sodalite-type Li4Be3(AsO4)3Cl: theory against experiment

Volume: calculated: r²SCAN 12.1 Å³/atom | experiment: 12.15 Å³/atom (298 K, diffraction)